Calculations on LuZrRu2 (Fm-3m) with DFT (r2SCAN) yield a volume of 17.6 Å³ per atom.
Experimentally, Ni (Fm-3m) has a volume of 10.94 Å³/atom (293 K, diffraction). Calculations on Ni (Fm-3m) with DFT (PBEsol) yield a volume of 10.4 Å³ per atom.